Simulation summary

| compound | space group | system | method | result | observed |
|---|---|---|---|---|---|
| CuMnSe2 | I-42d | - | r²SCAN+rVV10 | computed band gap Eg 0.00 eV | - |
| AlCr3N4 | I4/mmm | - | r2SCAN meta-GGA | density 5.64 g cm⁻³; energy above the lowest-energy combination of other phases 63 meV atom⁻¹; E_coh per atom 5.14 eV atom⁻¹ | - |
| KMn2F7 | Cmce | - | r²SCAN+U | magnetic moment per atom 0.00 Bohr magnetons per atom | - |
| RbBeP | P6_3/mmc | - | r²SCAN+rVV10 | volume per atom 22.1 Å3/atom | - |
| Li2BeF4 | Fd-3m | - | r²SCAN+rVV10, at 300 K with vibrations | mean atomic volume at T = 300 K (r²SCAN, lattice vibrations included) 8.38 Å3/atom | Li2BeF4 (R-3): volume 10.82 Å³/atom (diffraction) |
| FeO2 | I-42d | - | HSE06 hybrid DFT | computed smallest direct band-gap energy Eg,dir 1.64 eV; density 3.18 g cm⁻³ | - |
| ScIrZn2 | Fm-3m | - | DFT (PBE) | computed band gap Eg 0.00 eV | - |
| ThZnSnO | P4/nmm | - | r2SCAN meta-GGA | density 9.15 g cm⁻³; energy above the lowest-energy combination of other phases 81 meV atom⁻¹; E_coh per atom 5.11 eV atom⁻¹; Fermi-level density of states 0.08 per eV per atom | - |
| Lu2Si2O7 | C2/m | - | PBE0 | enthalpy of formation -3.36 eV atom⁻¹ | - |
| ordered MnSe0.4S0.6 | R3m | - | HSE06 hybrid DFT | maximum local magnetic moment 4.34 μB; μ0M 0.00 T; energy advantage of parallel spin alignment over the best alternative arrangement -105 meV per magnetic atom | - |
| LuUO4 | I4/mcm | - | r2SCAN meta-GGA | enthalpy of formation -3.77 eV atom⁻¹ | - |
| V2ClF5 | C2/m | - | r²SCAN+rVV10 | density 3.21 g cm⁻³; E_coh per atom 4.93 eV atom⁻¹ | - |
| Ce2EuO4 | Fd-3m | - | r2SCAN meta-GGA | shear modulus G 35 GPa; Young's modulus 94 GPa | - |
| MnB4 | Immm | double counting: fixed, kelvin: 600 | PBEsol+DMFT at 600 K with a fixed double counting | minimum of the magnetic-ion character at the VBM and at the CBM (DMFT, 0 if gapless or if the gap is set by a wide band) 0.0 %; average long-lived magnetic moment of the Mn atoms from DMFT 0.5 μB | - |
| Cs2TeO3 | P-3 | - | r2SCAN meta-GGA | volume per atom 26.6 Å3/atom | - |
| Tl2PtS2 | Immm | - | r2SCAN meta-GGA | shear modulus G 9 GPa; Young's modulus 26 GPa | - |
| CrRhTeO6 | P-42_1m | - | r²SCAN+U | enthalpy of formation -1.50 eV atom⁻¹ | - |
| Bi2O2S | Amm2 | - | HSE06 hybrid DFT | computed band gap Eg 1.98 eV | - |
| LiAgGaF6 | C2/c | - | r2SCAN meta-GGA | volume per atom 11.7 Å3/atom | - |
| Ir2VAl | Fm-3m | - | DFT (PBE) | density 13.61 g cm⁻³; E_coh per atom 6.44 eV atom⁻¹; Fermi-level density of states 1.11 per eV per atom | - |
| NaLuO2 | I4_1/amd | - | r2SCAN meta-GGA | enthalpy of formation -3.05 eV atom⁻¹ | - |
| Al2SnO5 | C2/c | - | r2SCAN meta-GGA | density 5.25 g cm⁻³; energy above the lowest-energy combination of other phases 61 meV atom⁻¹; E_coh per atom 5.79 eV atom⁻¹ | - |
| Be2NbN3 | Cc | - | r²SCAN, harmonic | r2SCAN-calculated lowest optical vibrational frequency at Γ (minus sign for imaginary modes) 115 cm⁻¹; frequency of the top phonon branch at Γ at the r2SCAN level, ignoring LO-TO splitting 851 cm⁻¹; r2SCAN minimum phonon frequency ω_min over cell-doubling modes (< 0 if imaginary) 103 cm⁻¹; largest-magnitude imaginary frequency in the r2SCAN phonon spectrum (shown as negative, 0 if none) 0 cm⁻¹; highest lattice vibrational frequency from the r2SCAN meta-GGA 998 cm⁻¹; mean phonon wavenumber at the r²SCAN level 516 cm⁻¹ | - |
| WSeF4 | I4mm | - | r²SCAN+D4 | enthalpy of formation -2.25 eV atom⁻¹ | - |